Simulation summary

- CrRh2Ni9 (space group P4/mmm, tetragonal): HISS magnetization M 1.1 μ_B/atom
- UAuSb2 (space group P4/nmm, tetragonal): BEEF-vdW (remark: not the ground state) magnetization M 0.6 μ_B/atom; vs experimental value: saturation moment per atom = 0.2 μB (1.9 K, spontaneous magnetization)